Computed values

crystal & symmetry & system & functional & theoretical VBM–CBM gap [eV] & experimental value \\
\hline
MgCdCuO3 & P3m1, trigonal & - & PW91 & 0.0 & - \\
Sc2Ge2Te5 & P-3m1, trigonal & - & DFT-LDA & 0.6 & - \\
InAuP2O6 & C2, monoclinic & on the lattice of InAgP2O6 & PBE0@PBE & 2.4 & - \\
Sc2HfGeO7 & Cmc21 & - & HSEsol & 3.3 & - \\
Ti4C3N & R-3m, rhombohedral & - & SCAN & 0.0 & - \\
Hf2N2IBr & - & sheet & HSE06@PBE & 2.0 & - \\
SrHI & P4/nmm & - & GW (G0W0 from PBE) & 4.7 & - \\
Hf3WO8 & Pmmm, orthorhombic & +3% biaxial strain in the (001) plane, other dimensions held & r2SCAN meta-GGA & 0.0 & - \\
ZnCdSe2 & P3m1 & +3.6% biaxial strain in the (0001) plane, other dimensions held & HSE06 hybrid DFT & 1.5 & unstrained ZnCdSe2 (alloy, F-43m): band gap = 2.1 eV (experimental value quoted from Adachi's 2009 compilation) \\
Li2TiF6 & P42/mnm, tetragonal & -1.5% uniaxial strain along [100], other dimensions held & DFT (PBE) & 4.5 & - \\
MoWP2I2 & P-6m2 & - & DFT-LDA & 0.0 & - \\
ZrGeO4 & I-4m2, tetragonal & at 2 GPa & DFT (PBE) & 2.9 & - \\
SiO2 & Fddd, orthorhombic & +1% biaxial strain in the (001) plane & HSE06@PBE & 7.5 & unstrained SiO2 (amorphous, fused silica): band gap = 8.9 eV \\
Cu2In2SSe3 & C2, monoclinic & - & HSE06 hybrid DFT & 0.6 & CuInS0.5Se1.5 (alloy, I-42d): band gap = 1.0 eV (film, spray pyrolysis) \\
Fe4Pd & I4/mmm, tetragonal & on the lattice of Fe4Ni & DFT (PBE) & 0.0 & - \\
GeSi3O8 & Cmmm & +0.5% biaxial strain in the (001) plane & GLLB-SC & 6.3 & - \\